Calculated properties

BiSc₃SeTe₅ [Cm] | DFT-LDA | volume: 27.9 Å³/atom
cuprite-type Ag₂O | GGA-PBE | volume: 18.6 Å³/atom; vs lab value: volume = 17.50 Å³/atom (diffraction)
zircon-type LaVO₄ | GGA-PBEsol | volume: 14.9 Å³/atom; vs lab value: LaVO4 (P21/c): volume = 13.90 Å³/atom (293 K, diffraction)
SnPbSi₄Ge₆ [Pm] | PET-OMAD-S (machine-learned potential) | volume: 23.8 Å³/atom
Ti [Cmcm] | GGA-PBEsol | volume: 16.6 Å³/atom; vs lab value: Ti (P63/mmc): volume = 17.64 Å³/atom (diffraction)
ordered Zn₀.₅Cd₀.₅O [P4̄m2] | AM05 | volume: 13.8 Å³/atom
PdSn₄ [Ccce] | GGA-PBE | volume: 25.0 Å³/atom; vs lab value: volume = 23.55 Å³/atom (diffraction)
Hf2O2STe [P21] | DFT-LDA | volume: 16.0 Å³/atom
WC-type VN [P6̄m2] | PET-OMat-S (machine-learned potential) | volume: 8.6 Å³/atom; vs lab value: VN (Fm-3m): volume = 8.79 Å³/atom (diffraction)
In₂Ga₂AsSc₃N₈ [Pm] | r²SCAN | volume: 13.8 Å³/atom
wurtzite CdTe | PET-OMat-S (machine-learned potential) | volume: 36.4 Å³/atom; vs lab value: CdTe (F-43m): volume = 34.01 Å³/atom (diffraction)
Au9HgSn2 [C2] | GGA-PBE | volume: 19.3 Å³/atom